Computed values

SCAN run on fcc Ir (space group Fm-3m) finished: volume = 14 Å³ per atom [measured: volume = 14.15 Å³/atom (diffraction)]
MACE-MPA-0 (machine-learned potential) run on In3AsSb2 (space group Imm2), +1.5% uniaxial strain along [100], other dimensions held finished: energy relative to the unstrained cell = 1.727 meV/atom, uniaxial stress, positive in tension = 1.070 GPa
PBE+D3(BJ) run on InBi₃S₃Se₃ (space group R3m), (001)-plane biaxial strain: -2% finished: hole mass (harmonic mean over directions) = 0.550 m_e, energy relative to the unstrained cell = 6.444 meV/atom, mean in-plane stress, positive in tension = -1.989 GPa
rev-vdW-DF2 run on SrGeS₃ (space group R3m) finished: volume = 22 Å³ per atom